First-principles data

Mn3Ir2Al3 (P-6m2, no. 187)
functional: SevenNet-0 (machine-learned potential)
volume: 15.5 Å3/atom

MnBi2P2I2 (R-3m, no. 166), -1.5% (0001) biaxial strain
functional: rev-vdW-DF2
volume: 27.1 Å3/atom

KYInTaO6 (P4mm, no. 99)
functional: PBE+D3(BJ)
volume: 13.5 Å3/atom

Zn2HgSTe2 (P3m1, no. 156)
functional: DFT (r2SCAN)
volume: 27.7 Å3/atom

Sc2AlP3 (P-6m2, no. 187), under 7.5 GPa
functional: DFT (PBEsol)
volume: 16.7 Å3/atom

Ni4S5F3 (Imm2, no. 44)
functional: DFT (PBE)
volume: 17.2 Å3/atom

alpha-quartz SiO2 (P3_221, no. 154), -1% (0001) biaxial strain
functional: PET-MAD-S 1.6 (machine-learned potential)
volume: 12.4 Å3/atom
measured: unstrained SiO2 (P3221): volume 12.56 Å³/atom (298 K, diffraction)

ordered Hf0.5Ti0.5C (C2/m, no. 12)
functional: DFT (r2SCAN)
volume: 11.4 Å3/atom

ordered GaP0.5As0.5 (P3m1, no. 156), +2.4% (0001) biaxial strain
functional: MACE-MPA-0+D3(BJ) (machine-learned potential)
volume: 22.4 Å3/atom

K2PtF6 (P-3m1)
functional: DFT (r2SCAN)
volume: 14.7 Å3/atom
measured: volume 14.81 Å³/atom (diffraction)

TaNbO5 (Cmcm, no. 63), under 8 GPa
functional: SevenNet-0 (machine-learned potential)
volume: 16.5 Å3/atom

TaGe2 (I4/mmm, no. 139), under 9 GPa
functional: PET-OMat-S (machine-learned potential)
volume: 16.7 Å3/atom
measured: TaGe2 (P6222) at ambient pressure: volume 15.79 Å³/atom (diffraction)